{"formula": "LaFeO₃", "sg": "Pnma", "case": "+0.75% biaxial strain in the (010) plane", "xc": "PET-OMat-S (machine-learned potential)", "volume [Å³/atom]": 12.7, "lab value": "unstrained LaFeO3 (Pnma): volume = 12.11 Å³/atom (diffraction)"}
{"formula": "Hg2SeTe", "sg": "P2", "xc": "DFT (PBEsol)", "mean distance from the Hg site to its 4 nearest neighbours [Å]": 2.848}
{"formula": "Hg₅SSe₂Te₂", "sg": "R3m", "xc": "PET-OMAD-S (machine-learned potential)", "remark": "without LO-TO splitting", "top optical phonon [cm-1]": 243}
{"formula": "InAlO₃", "sg": "Cm", "xc": "DFT (PBEsol)", "mean distance from the In site to its first shell of neighbours [Å]": 2.150}
{"formula": "ZnSe", "case": "-4.5% biaxial strain in the (001) plane", "xc": "HSE06@PBE", "calculated smallest direct gap [eV]": 2.132, "lab value": "unstrained ZnSe (cubic, F-43m): band gap = 2.8 eV"}
{"formula": "Mg₂SO", "sg": "P4/mmm", "case": "-1% biaxial strain in the (001) plane", "xc": "DFT (PBEsol)", "energy relative to the unstrained cell [meV/atom]": 2.062, "mean in-plane stress, positive in tension [GPa]": -2.324}
{"formula": "Fe3Co2Ni", "sg": "P4/mmm", "xc": "DFT (PBE)", "net moment [μB/atom]": 2.05}
{"formula": "ZrTiSi4", "sg": "Amm2", "case": "+1% biaxial strain in the (001) plane", "xc": "PET-MAD-S 1.6 (machine-learned potential)", "energy relative to the unstrained cell [meV/atom]": 2.811, "mean in-plane stress, positive in tension [GPa]": 2.865}
{"formula": "K₃TaNb₂O₉", "sg": "Cm", "xc": "DFT (PBEsol)", "volume [Å³/atom]": 12.8}
{"formula": "Cu₆SnMoS₈", "sg": "Pm", "xc": "DFT (PBEsol)", "lattice constant a [Å]": 6.180, "lattice constant b [Å]": 7.454, "lattice constant c [Å]": 6.386, "density [g/cm³]": 4.812, "mean distance to the nearest neighbour [Å]": 2.266, "β of the conventional cell [°]": 90.12, "lab value": "Cu6SnMoS8 (hemusite): density = 4.469 g/cm³ (calculated from X-ray cell)"}
{"formula": "ZnHgSeTe", "sg": "Pmm2", "case": "+0.5% biaxial strain in the (100) plane", "xc": "DFT (PBE)", "lattice constant a [Å]": 4.336, "lattice constant b [Å]": 4.428, "lattice constant c [Å]": 6.278, "density [g/cm³]": 6.509, "mean distance to the nearest neighbour [Å]": 2.625, "shortest distance from Se to its first shell of neighbours [Å]": 2.544}
{"formula": "Co₄HfNbSi₄", "sg": "Cmmm", "case": "+1.6% biaxial strain in the (010) plane", "xc": "DFT (PBE)", "calculated band gap [eV]": 0.00}
{"formula": "Pd₃Ni₃GeSi₂", "sg": "P6̄", "case": "+1.5% biaxial strain in the (0001) plane", "xc": "DFT (PBE)", "density of states within about 0.2 eV of the Fermi level [states/eV per atom]": 0.264, "energy relative to the unstrained cell [meV/atom]": 1.950, "mean in-plane stress, positive in tension [GPa]": 1.968}
{"formula": "Al₃V₃P₈", "sg": "P6̄", "xc": "DFT (PBEsol)", "density of states within about 0.4 eV of the Fermi level [states/eV per atom]": 0.460}
{"formula": "W4SSe7", "sg": "P3m1", "case": "-1% uniaxial strain along [11-20]", "xc": "PBE+D3(BJ)", "hole mass (harmonic mean over directions) [m_e]": 1.007, "energy relative to the unstrained cell [meV/atom]": 1.299, "uniaxial stress, positive in tension [GPa]": -2.078}
{"formula": "Al₂O₃", "sg": "R3̄", "xc": "PET-OMat-S+D3(BJ) (machine-learned potential)", "volume [Å³/atom]": 9.0, "lab value": "Al2O3 (R-3c): volume = 8.49 Å³/atom (298 K, diffraction)"}
{"formula": "Zr₄CrGa₃", "sg": "I4/mcm", "xc": "DFT (PBE)", "calculated gap between filled and empty bands at the mesh's k-points, which can be wider than the band gap (0 if under 0.1 eV) [eV]": 0.00}
{"formula": "RhPtCo₃Al₁₀", "sg": "Pm", "xc": "MACE-MPA-0 (machine-learned potential)", "remark": "without LO-TO splitting", "top optical phonon [cm-1]": 389}
{"formula": "SnHg2SeTe2", "sg": "P-3m1", "xc": "r2SCAN meta-GGA", "volume [Å³/atom]": 27.7}
{"formula": "CsTiBr₃", "sg": "P6₃/mmc", "xc": "HSEsol", "largest spin moment on one atom [μB]": 0.796}
{"formula": "wurtzite ZnS", "xc": "PET-MAD-S 1.6 (machine-learned potential)", "elastic constant C44 [GPa]": 27.85, "Poisson's ratio (Hill average)": 0.309, "longitudinal speed of sound in a polycrystal [km/s]": 5.384, "transverse speed of sound in a polycrystal [km/s]": 2.833, "elastic Debye temperature [K]": 349.7, "lab value": "C44 = 28.6 GPa, Poisson's ratio = 0.31 (single crystal); ZnS (F-43m): longitudinal speed of sound = 5.398 km/s (295 K, Voigt-Reuss-Hill average of measured elastic constants); ZnS (phase not stated): Debye temperature = 336 K (from elastic constants extrapolated to 0 K); ZnS (sphalerite, F-43m): transverse speed of sound = 2.56 km/s"}
{"formula": "AuBr", "case": "two-dimensional crystal, +6% uniaxial strain in its plane, at right angles to a shortest lattice vector", "xc": "TPSS", "energy relative to the unstrained cell [meV/atom]": 3.060, "uniaxial stress, positive in tension [N/m]": 0.384}
{"formula": "GeSi₂C₃", "sg": "P6₃mc", "case": "-2.4% biaxial strain in the (11-20) plane", "xc": "MACE-MPA-0 (machine-learned potential)", "energy relative to the unstrained cell [meV/atom]": 18.67, "mean in-plane stress, positive in tension [GPa]": -11.51}
{"formula": "Au₄CuIn₂Sn", "sg": "Pmm2", "case": "at 16 GPa", "xc": "PET-OMat-S (machine-learned potential)", "volume [Å³/atom]": 17.6}